compound	space group	system	method	remark	result	measured
Al3AgY3Si2	P-62m, #189	-	PBEsol	-	bulk modulus 92 GPa	-
GeAl2ZrO6	P-3m1	-	MACE-MPA-0 (machine-learned potential)	doubtful: it relaxed to a cell whose proportions differ from the given one's by over 8%	bulk modulus 159 GPa	-
L12 GaFe3	Pm-3m, #221	-	LDA	-	net spin moment 1.7 Bohr magnetons per atom	-
ZrAg5	P4/mmm	-	LDA	doubtful: it includes the strain energy of another functional's geometry	formation energy from the elements 0.0 eV/atom	-
Mg4LiAg2	R-3m	-	SevenNet-0 (machine-learned potential)	-	C44 10.92 GPa; νH 0.355; polycrystalline longitudinal sound velocity 3.842 km/s; S-wave velocity of the polycrystalline material 1.820 km/s; Debye temperature ΘD from the average sound velocity 222.1 K	-
ordered Ge0.8Si0.2	I4/mmm, #139	-	LDA	-	V/N 18 Å3/atom	-
Zr4Sn3HfN2	Fmmm, #69	with the lattice vectors of HfTi3Zr4N2	MS-B86bl	doubtful	near-Fermi-level density of states (DOS, window half-width ≈ 0.2 eV) 0.504 states/eV per atom	-
Ba2SrTi3O9	P3m1	-	rigid-ion Morse (force field)	doubtful	V/N 13 Å3/atom	-
Al7Ag	C2/m, #12	with the lattice vectors of CuAl7	r2SCAN	-	electron-phonon mass enhancement parameter λ 0.364; conduction-electron mean free path at room temperature 16.64 nm	-
ErInCu4	F-43m	on the lattice of ErAuCu4	PBEsol	-	near-Fermi-level density of states (DOS, window half-width ≈ 0.2 eV) 1.247 states/eV per atom; spin polarization ratio near the Fermi energy -78.00 %; largest atomic spin magnetic moment 2.596 Bohr magnetons	-
delafossite ScCuO2	R-3m	-	HSE06	-	lattice parameter a 3.223 Å; c 17.05 Å; calculated density 4.563 g/cc; mean nearest-neighbor separation 1.903 Å; minimum first-shell coordination distance d_min of O 1.832 Å; longest O bond length in the first coordination shell 1.832 Å	a = 3.216, c = 17.089 Å (diffraction)
Al4BaGe2Si	P4/mmm, #123	-	SevenNet-l3i5 (machine-learned potential)	doubtful: it relaxed to a cell whose proportions differ from the given one's by over 8%	V/N 23 Å3/atom	-
MgGeZn2S2O2	Pmm2, #25	-	HSE06	-	formation energy from the elements -1.1 eV/atom	-
HfRuCoGa	F-43m	-	mBEEF	-	near-Fermi-level density of states (DOS, window half-width ≈ 0.2 eV) 0.087 states/eV per atom	-
Au2SrAs2	I4/mmm, #139	-	LDA	-	theoretical bandgap 0.0 eV	-
Pd2YAs2	P-3m1, #164	-	HSE06	-	softest optical mode frequency at q = 0 (negative if unstable) 88.12 cm⁻¹	-